First-principles data

Ta2NbCN2 in Imm2 / SevenNet-0 (machine-learned potential) / lowest zone-center optical phonon frequency (negative if imaginary) 80.34 cm⁻¹
NiAu7 in Fm-3m, #225 / PBEsol / Hill-averaged Poisson ratio 0.432 / polycrystalline longitudinal sound velocity 3.410 km/s / transverse elastic wave velocity in the polycrystal 1.180 km/s / Debye temperature ΘD from the average sound velocity 157.7 K
SnSiGe2 in C2/m, #12 / PBEsol / lowest zone-center optical phonon frequency (negative if imaginary) 45.56 cm⁻¹
YCuIn in C2/m / PBEsol / incompressibility 82 GPa
GaO in Immm, #71, +4.5% (001) biaxial strain / r2SCAN / cell volume per atom 14.3 A^3/atom
LiH2N in P-421m, #113 / rev-vdW-DF2 / E_f -0.52 eV per atom [measured: LiH2N (tetragonal, I-4): formation enthalpy = -182 kJ/mol (298 K)]
Ba2CaCdC4O12 in Pm, #6 / r2SCAN+D4 (remark: doubtful) / conduction-band effective mass 1.00 m_0
Be2Si2P3Bi in C2, #5 / HSE06 / average distance from the Bi site to its 4 nearest neighbors 2.511 Å
TaAs2 in P4/nmm / PET-OMAD-S (machine-learned potential) (remark: without LO-TO splitting) / highest Γ-point phonon frequency 271 cm⁻¹ [measured: TaAs2 (monoclinic, C2/m): highest zone-centre phonon = 286.3 cm⁻¹ (single crystal, 10 K, polarized Raman scattering)]
HfZr2O6 in P-31m, #162 / LDA (remark: doubtful) / conduction-band effective mass 1.05 m_0
Na2BaSiSe4 in I-42m / PBEsol / cell volume per atom 27.3 A^3/atom
Mg3Y2Lu in P4/mmm, #123 / PBEsol / incompressibility 44 GPa
Li4AgI5 in R3m, #160 / r2SCAN+D3(BJ) (remark: doubtful: it includes the strain energy of another functional's geometry) / E_f -1.34 eV per atom
Ti2AgPtGa2 in P-6m2, #187 / PBEsol / average DOS within approximately ±0.2 eV of the Fermi level 0.757 states/eV per atom / Hill shear modulus 60.12 GPa / E_Hill 159.4 GPa / c11 282.2 GPa / c12 131.7 GPa / c13 90.93 GPa
Ta8In in I4/mmm, on the lattice of Ta8Al / r2SCAN / mean NN distance 2.821 Å / average distance from the In site to its 8 nearest neighbors 2.892 Å
PtAu5 in C2/m / PET-MAD-S 1.6 (machine-learned potential) (remark: without LO-TO splitting) / highest Γ-point phonon frequency 148 cm⁻¹
Sr3NiO4 in R-3c, #167 / RS-DDH / net spin moment 0.25 μB/atom
Co2Al2Si in P-3m1 / PBEsol / c33 311.6 GPa / c44 113.9 GPa / Hill-averaged Poisson ratio 0.257 / polycrystalline longitudinal sound velocity 7.636 km/s / transverse elastic wave velocity in the polycrystal 4.370 km/s / Debye temperature ΘD from the average sound velocity 620.5 K
Cu3PS4 in Pmn21, #31 / PBEsol (remark: without LO-TO splitting) / highest Γ-point phonon frequency 491 cm⁻¹ [measured: highest zone-centre phonon = 539 cm⁻¹ (298 K, A' mode, IR and Raman)]
MoRu4Co in R3, #146, +1.6% (0001) biaxial strain / PET-OMat-S (machine-learned potential) / cell volume per atom 13.8 A^3/atom
In3BN2As2 in Cm, #8, lattice parameters set to Ga3BN2As2 values / r2SCAN (remark: without LO-TO splitting) / highest Γ-point phonon frequency 999 cm⁻¹
Mg3BN3 in P63/m, #176, at p = 3 GPa / r2SCAN / relative volume change -1.977 %
Sc2Ni3Rh3B4 in Cmmm / PBEsol / transverse elastic wave velocity in the polycrystal 4.034 km/s / Debye temperature ΘD from the average sound velocity 594.4 K
HfSiO4 in I41/amd, #141, -3% axial strain along [110] at fixed cross-section / RS-DDH+SOC / computed Eg (direct) 8.809 eV